First-principles data

PBEsol gives the magnesium iridium boride MgIrB (space group P6222, No. 180) a calculated bandgap energy of 0.00 eV.
r2SCAN predicts that the Na-Pd-In compound NaPdIn (space group Cmcm, No. 63) has a calculated bandgap energy of 0.00 eV.
HSE06 predicts that the bismuth gallium oxide BiGaO3 (space group P4mm, No. 99) has a calculated bandgap energy of 2.96 eV.
PBE gives UPS (space group I4mm, No. 107) a calculated bandgap energy of 0.00 eV. In experiments on UPS (P4/nmm), the band gap is 0 eV (metallic, no gap).
G0W0 with spin-orbit coupling predicts that the sodium tantalum nitride NaTaN2 (space group R-3m, No. 166) has a calculated bandgap energy of 2.24 eV.
r2SCAN+rVV10 predicts that NeSn2O2 (space group I4/mmm) has a calculated bandgap energy of 3.06 eV.
vdW-DF3-opt2 gives tetragonal BiOBr a calculated bandgap energy of 2.10 eV. In experiments on BiOBr (P4/nmm), the band gap is 2.6 eV (approximate value).
HSE06 predicts that stannite HgCu2SiTe4 has a calculated bandgap energy of 0.85 eV.